Computed values

Ca/Si co-substituted AlN in the layered hexagonal phase, kept flat, with cation-site fractions of 8.33% and 8.33%, respectively (in-plane lattice fixed to that of wurtzite (0001) at -2% biaxial strain, one Al₄₀Ca₄Si₄N₄₈ special quasirandom structure) was studied in GGA-PBEsol (remark: not checked against measurements), where its a equals 3.086 Å and its c-axis length equals 4.620 Å.

(Ca, O)-codoped rock-salt AlN with 4.17% of the cations replaced by Ca and 4.17% of the anions by O (fully relaxed, single Al₄₆Ca₂N₄₆O₂ SQS) was studied in GGA-PBEsol (remark: not checked against measurements), where its a equals 4.083 Å.

Within GGA-PBEsol, rock salt-type AlN:Cr (16.7% of cations) (fully relaxed, single Al₄₀Cr₈N₄₈ SQS) (remark: not checked against measurements; an electronic state is unsure) is found to have an a of 4.063 Å.

SrTiO₃ (perovskite, 8 f.u. cell, 4 Ba in place of Sr) (one quasi-random cell, (001) film at 0% biaxial strain, space group Cc, pseudocubic axes a ≤ b) was studied in r²SCAN+rVV10 (remark: not checked against measurements; for one orientation of the dopants), where its lattice constant a equals 3.950 Å, its b lattice parameter equals 3.950 Å, its cell length c equals 3.952 Å, its volume per f.u. equals 61.67 Å^3, its average inter-octahedral bond angle at the shared anions equals 174.0 ° and its max(abs(α − 90°), abs(β − 90°), abs(γ − 90°)) equals 0.1 °.

Within GGA-PBEsol, CrB-type scandium monosilicide in Cmcm (with b the longest axis and c the shortest) is found to have a lattice constant a of 3.947 Å, a b-axis lattice constant of 9.822 Å and a unit cell dimension c of 3.639 Å. Experimentally, it has a = 3.988, b = 9.882, c = 3.659 Å (powder, experimental cell quoted from ICSD 42946, on the paper's own axes).

w-AlN:Y with Y at 50% of cation sites (fully relaxed, single Al₂₄Y₂₄N₄₈ SQS) was studied in HSE06 (remark: not checked against measurements), where its a equals 3.514 Å and its c-axis length equals 5.137 Å.

Within r²SCAN, silicon nitride (Si₃N₄) in P6₃/m (in the beta-Si₃N₄ crystal structure) is found to have a lattice constant a of 7.603 Å and a unit cell dimension c of 2.904 Å.

PrScO₃ perovskite (space group 62 (Pnma), zero applied stress, pseudo-cubic basis with c ≥ b ≥ a) was studied in GGA-PBEsol, where its lattice constant a equals 4.000 Å, its b lattice parameter equals 4.016 Å, its cell length c equals 4.016 Å and its volume per f.u. equals 64.48 Å^3.

Within GGA-PBEsol, O-deficient orthorhombic Pca2_1 Hf₀.₅Zr₀.₅O₂ with uncompensated vacancies on 1.56% of the O sites ((111) film, 0% epitaxial strain, one Hf₁₆Zr₁₆O₆₃ SQS supercell) (remark: not checked against measurements) is found to have an a of 5.240 Å, a unit-cell parameter b of 5.037 Å and a c-axis length of 5.048 Å.

Within r²SCAN+rVV10, anatase TiO2 ((112) film at 0% biaxial strain, space group I41/amd, the ideal anatase cell's axes a ≤ b) (remark: not checked against measurements) is found to have a lattice constant a of 3.775 Å, a b lattice parameter of 3.775 Å, a cell length c of 9.529 Å and a volume per f.u. of 33.94 Å^3.

Pca2_1 Hf₀.₅Zr₀.₅O₂:(Y,Gd) with 6.25% Y and 6.25% Gd on the cation sublattice and 3.12% charge-compensating V_O on the O sublattice (fully relaxed, single Hf₁₄Zr₁₄Y₂Gd₂O₆₂ SQS) was studied in r²SCAN+rVV10 (remark: not checked against measurements), where its a equals 5.264 Å, its unit-cell parameter b equals 5.082 Å and its c-axis length equals 5.131 Å.

vacancy-compensated Mg-doped Pca2₁ ZrO₂, Mg on 6.25% of cation sites and vacancies on 3.12% of O sites ((111) film, 0% epitaxial strain, one Zr₃₀Mg₂O₆₂ SQS supercell) was studied in r²SCAN (remark: not checked against measurements), where its a equals 5.250 Å, its unit-cell parameter b equals 5.057 Å and its c-axis length equals 5.115 Å.

Mg-doped layered hexagonal ZnO (33.3% of cation sites, layers held flat) (in-plane lattice fixed to that of wurtzite (0001) at +2% biaxial strain, one Zn₃₂Mg₁₆O₄₈ special quasirandom structure) was studied in LDA (remark: not checked against measurements), where its a equals 3.269 Å and its c-axis length equals 4.519 Å.

rutile-phase TiO₂ containing 1 Nd and 1 Ta in place of Ti atoms per 8 formula units (lowest-energy configuration found, relaxed to zero stress, space group P1, parent rutile axes with a ≤ b) was studied in GGA-PBEsol (remark: not checked against measurements; functionals give different forms of the rutile cell), where its lattice constant a equals 4.876 Å, its b lattice parameter equals 4.893 Å, its cell length c equals 3.042 Å, its volume per f.u. equals 35.99 Å^3 and its max(abs(α − 90°), abs(β − 90°), abs(γ − 90°)) equals 7.2 °.

Within RPBE, Ti₃B₄ in Immm is found to have a lattice constant a of 3.0571 Å, a b-axis lattice constant of 3.2846 Å and a unit cell dimension c of 13.8294 Å. In the lab, it shows a = 3.259, b = 13.73, c = 3.032 Å (powder X-ray diffraction, on the paper's own axes).

Within GGA-PBEsol, magnesium- and silicon-codoped wurtzite AlN, with 8.33% and 8.33% of cation sites occupied, respectively (fully relaxed, single Al₄₀Mg₄Si₄N₄₈ SQS) (remark: not checked against measurements) is found to have an a of 3.119 Å and a c-axis length of 4.993 Å.

Within HSE06, wurtzite GaN with Mg on 4.17% of the cation sites and O on 4.17% of the anion sites (stress-free, one quasi-random Ga46Mg2N46O2 cell) (remark: not checked against measurements) is found to have an a of 3.191 Å and a c-axis length of 5.180 Å.

rock salt Ga0.75Sc0.25N with compensating vacancies on 2.08% of the cation sites and compensating vacancies on 2.08% of the N sites (fully relaxed, single Ga₃₅Sc₁₂N₄₇ SQS) was studied in LDA, where its a equals 4.261 Å.

MnP-type rhodium silicide was studied in GGA-PBEsol, where its lattice constant a equals 5.5383 Å, its b-axis lattice constant equals 3.0615 Å and its unit cell dimension c equals 6.3683 Å. As measured, it has a = 5.552, b = 3.064, c = 6.374 Å (single crystal, single-crystal X-ray diffraction, on the paper's own axes).

Within r²SCAN+rVV10, Gd-doped layered hexagonal GaN (8.33% of cation sites, layers held flat) (in-plane lattice fixed to that of wurtzite (0001) at +2% biaxial strain, one Ga₄₄Gd₄N₄₈ special quasirandom structure) (remark: not checked against measurements) is found to have an a of 3.300 Å and a c-axis length of 4.906 Å.

zinc blende GaN with Y on 41.7% of the cation sites (stress-free, one quasi-random Ga28Y20N48 cell) was studied in r²SCAN+rVV10 (remark: not checked against measurements), where its a equals 4.798 Å.

Within r²SCAN+rVV10, Li/In co-doped rocksalt ZnO with 4.17% Li and 4.17% In on the cation sites (fully relaxed, single Zn₄₄Li₂In₂O₄₈ SQS) (remark: not checked against measurements) is found to have an a of 4.267 Å.

w-GaN:In with In at 16.7% of cation sites ((0001) film, -1% epitaxial strain, one Ga₄₀In₈N₄₈ SQS supercell) was studied in GGA-PBEsol (remark: not checked against measurements), where its a equals 3.208 Å and its c-axis length equals 5.300 Å.

zinc blende Al0.75Sc0.25N with Hf on 18.8% of the cation sites and compensating vacancies on 6.25% of the cation sites (stress-free, one quasi-random Al24Sc12Hf9N48 cell) was studied in r²SCAN+rVV10 (remark: not checked against measurements), where its a equals 4.599 Å.

Within RPBE, B19 MoRh in Pmma (remark: the lattice has imaginary phonons at 295 K in one or more functionals) is found to have a lattice constant a of 4.4507 Å, a b-axis lattice constant of 2.7666 Å and a unit cell dimension c of 4.8601 Å.

zinc blende Al0.67Sc0.33N with Si on 18.8% of the cation sites and compensating vacancies on 6.25% of the cation sites (stress-free, one quasi-random Al20Sc16Si9N48 cell) was studied in r²SCAN+rVV10 (remark: not checked against measurements), where its a equals 4.491 Å.

layered hexagonal ZnO (layers constrained to be planar) with 50% of all cations replaced by Mg, exclusively in alternate basal planes (fully relaxed Zn₂₄Mg₂₄O₄₈ supercell) was studied in LDA (remark: not checked against measurements), where its a equals 3.430 Å and its c-axis length equals 4.224 Å.

Within r²SCAN, Ca₂InN in Cmcm (setting with a shortest and b longest) is found to have a lattice constant a of 3.487 Å, a b-axis lattice constant of 20.312 Å and a unit cell dimension c of 4.965 Å. As measured, it has a = 3.532, b = 20.204, c = 4.969 Å (X-ray diffraction, on the paper's own axes).

polar orthorhombic (Pca2_1) HfO₂, Y on 6.25% of cation sites, compensating O vacancies on 1.56% of O sites, uncompensated O vacancies on 1.56% of O sites (fully relaxed, single Hf₃₀Y₂O₆₂ SQS) was studied in r²SCAN+rVV10 (remark: not checked against measurements), where its a equals 5.241 Å, its unit-cell parameter b equals 5.029 Å and its c-axis length equals 5.066 Å.

Ru₂Si in Pnma was studied in r²SCAN, where its lattice constant a equals 5.2649 Å, its b-axis lattice constant equals 4.0054 Å and its unit cell dimension c equals 7.3918 Å.

zinc-blende-type AlN alloyed with Ca and Hf at cation fractions of 8.33% and 8.33%, respectively (fully relaxed, single Al₄₀Ca₄Hf₄N₄₈ SQS) was studied in r²SCAN+rVV10 (remark: not checked against measurements), where its a equals 4.480 Å.

Within r²SCAN+rVV10, Ca-doped layered hexagonal ZnO (4.17% of cation sites, layers held flat) (fully relaxed, single Zn₄₆Ca₂O₄₈ SQS) (remark: not checked against measurements) is found to have an a of 3.433 Å and a c-axis length of 4.458 Å.